Calculated properties

| compound | space group | system | method | remark | result | experimental value |
|---|---|---|---|---|---|---|
| AsBaBr₂SbSr₃ | Pm, monoclinic | - | PET-MAD-S 1.6 (machine-learned potential) | - | bulk modulus 26 GPa | - |
| CuNb₄ | Fmmm, orthorhombic | at the lattice parameters of Nb₄Au | PET-OMAD-S (machine-learned potential) | without LO-TO splitting | top optical phonon 192 cm⁻¹ | - |
| Al₃As₂In₂Sb₃ | R3m, rhombohedral | - | DFT-r2SCAN | - | volume 29 Å³ per atom | - |
| NNbO | C2/m, monoclinic | - | MACE-MPA-0 (machine-learned potential) | - | volume 14 Å³ per atom | NNbO (P21/c): volume = 10.65 Å³/atom (diffraction) |
| Ba₄GeO₄Se₄Si | Pm, monoclinic | - | MACE-MPA-0 (machine-learned potential) | - | volume 24 Å³ per atom | - |
| GaGeTaZn | I4̄m2, tetragonal | - | DFT-r2SCAN | - | density of states within about 0.2 eV of the Fermi level 0.379 states/eV per atom; mean Fermi velocity 4.350 10⁵ m/s; Drude plasma energy (mean over directions) 3.967 eV; Drude plasma energy (in the basal plane) 4.317 eV; resistivity times mean free path, ρλ (mean over directions) 17.31 10⁻¹⁶ Ω m²; resistivity times mean free path, ρλ (in the basal plane) 15.11 10⁻¹⁶ Ω m² | - |
| Be₂KLiP₂ | P3̄m1, trigonal | - | DFT-PBEsol | - | shear modulus (Hill average) 39.58 GPa; Young's modulus (Hill average) 94.00 GPa; elastic constant C11 175.1 GPa; elastic constant C12 35.85 GPa; elastic constant C13 20.85 GPa | - |
| Al₃GaN₃P | Pm, monoclinic | - | DFT (LDA) | - | energy of formation -1.0 eV per atom | - |
| Ga₂Ru | I4/mmm, tetragonal | - | DFT-PBEsol | - | elastic constant C44 137.7 GPa; Poisson's ratio (Hill average) 0.263; longitudinal speed of sound in a polycrystal 5.734 km/s; transverse speed of sound in a polycrystal 3.251 km/s; elastic Debye temperature 448.1 K | Ga2Ru (orthorhombic TiSi2 type, Fddd): Debye temperature = 450 K (ceramic, from elastic constants, ultrasonic pulse echo) |
| MgO₄Ru | P2/c, monoclinic | - | r2SCAN+rVV10 | - | computed band gap 0.0 eV | - |
| GaHfNbTi | P4mm, tetragonal | - | DFT-r2SCAN | - | energy of formation -0.3 eV per atom | - |
| LaAuCu4 | F-43m | - | DFT-HSE06 | - | bulk modulus 99 GPa | - |
| SiTi | Cmcm, orthorhombic | - | rMS-RPBEl | - | volume 15 Å³ per atom | - |
| AsZr₂ | I4/mmm, tetragonal | at p = 8 GPa | DFT (LDA) | - | volume 18 Å³ per atom | - |
| BrClLuScTe₂ | Pmm2, orthorhombic | ε_biax = -3% in the (001) plane | HSE06+D3 | - | computed smallest direct gap 1.321 eV; energy relative to the unstrained cell 18.24 meV/atom; mean in-plane stress, positive in tension -3.238 GPa | - |
| AcAgOSe | P4/nmm, tetragonal | - | DFT (LDA) | - | mean electron mass 0.17 electron masses | - |
| AlSb | P4₂/mnm, tetragonal | [110] axis strained uniaxially by -1.5% | LC-ωPBE | - | computed smallest direct gap 5.264 eV; energy relative to the unstrained cell 1.773 meV/atom; uniaxial stress, positive in tension -0.870 GPa | unstrained AlSb (F-43m): smallest direct gap = 2.3 eV |
| TaTiZn | P4/nmm, tetragonal | - | SG4 | - | density of states within about 0.2 eV of the Fermi level 0.749 states/eV per atom | - |
| CGeSi₃Sn₅ | Cm, monoclinic | - | DFT-r2SCAN | - | mean distance from Si to its 4 nearest neighbours 2.564 Å; mean distance from C to its 4 nearest neighbours 2.297 Å | - |
| cubic F₃KZn | - | +3% equibiaxial strain in (001), other strain components zero | GW (G0W0 from r2SCAN) | - | computed smallest direct gap 9.063 eV | - |
| Ta5Pt3 | Cmmm | - | DFT-HSE06 | - | lowest optical phonon at the zone centre (negative if imaginary) 57.32 cm⁻¹ | - |
| Ba2WO5 | C2/c | - | DFT-r2SCAN | - | mean electron mass 0.85 electron masses | - |
| NiSc₃ | Immm, orthorhombic | - | HSE12s | - | volume 20 Å³ per atom | - |
| Hg₂Mg₄S₃Se₃ | P3m1, trigonal | - | SOGGA | - | mean electron mass 0.12 electron masses | - |